Crystal	Symmetry	Case	Theory	Cell volume per atom [Å³/atom]	experiment
tetragonal Mn2IrCo2PdGa2	P-4m2, no. 115	-	MACE-MPA-0 (machine-learned potential)	13.3	-
Sc2ZrIn	P4/mmm	-	r2SCAN meta-GGA	23.1	-
monoclinic VMo3S7Se	Cm, no. 8	under uniaxial strain of -2% in the [001] direction	rVV10	18.4	-
tetragonal Mn2FeInN	P4/mmm, no. 123	-	SevenNet-l3i5 (machine-learned potential)	11.6	-
hexagonal RhCo6Pd	P-6m2, no. 187	-	DFT (PBEsol)	11.4	-
Cr2Ga2Se5	P-3m1	-	rVV10	23.4	-
triclinic C11H13ClN2O	P-1, no. 2	-	rVV10	9.4	volume = 9.93 Å³/atom (296 K, diffraction)
rhombohedral PtNi2Ge4	R-3m, no. 166	+1.2% biaxial strain parallel to (0001)	PET-OMat-S (machine-learned potential)	16.0	-
hexagonal TiSe2	P6_3mc, no. 186	+0.8% biaxial strain parallel to (0001)	rev-vdW-DF2	22.1	unstrained TiSe2 (P-3m1): volume = 21.80 Å³/atom (diffraction)
hexagonal Re2GaC	P6_3/mmc, no. 194	2.5 GPa	CHGNet 0.3.0 (machine-learned potential)	12.5	-
cubic Mo6SnPb	Pm-3, no. 200	-	DFT (PBEsol)	16.5	-
orthorhombic Pb3ZnS4	Pmn2_1, no. 31	-	PET-MAD-S 1.6 (machine-learned potential)	25.4	-
orthorhombic Ba2ZnPBi	Cmc2_1, no. 36	-	PET-OMat-S (machine-learned potential)	33.8	-
orthorhombic Sb2O5	Pbam, no. 55	-	r2SCAN meta-GGA	12.2	Sb2O5 (C2/c): volume = 11.37 Å³/atom (diffraction)
tetragonal Nd2CuO4	I4/mmm, no. 139	-	PET-OMat-S (machine-learned potential)	13.9	volume = 13.45 Å³/atom (20 K, diffraction)
trigonal ordered Ti0.8Zr0.2Te2	P-3m1, no. 164	-	r2SCAN+D3(BJ)	27.6	-